DFT results

We ran LAK on Ba2TiSnO6 (P4/mmm) (at 8 GPa) (remark: doubtful) and found that its hole mass (harmonic mean over directions) is 1.162 m_e.

When a sheet of Ge2PBr (+1% biaxial strain in its plane) is calculated with HSEsol, the theoretical band gap is 1.7 eV.

We ran LDA on silver gallium oxide (AgGaO2) (No. 123) (remark: without LO-TO splitting) and found that its highest zone-center phonon frequency is 663 cm⁻¹. Experiment gives AgGaO2 (3-layer polytype, R-3m) a highest zone-centre phonon of 674 cm⁻¹ (powder, Raman).

We ran PBE+D3(BJ) on VSnS4 (No. 10) and found that its volume is 20 Å³ per atom.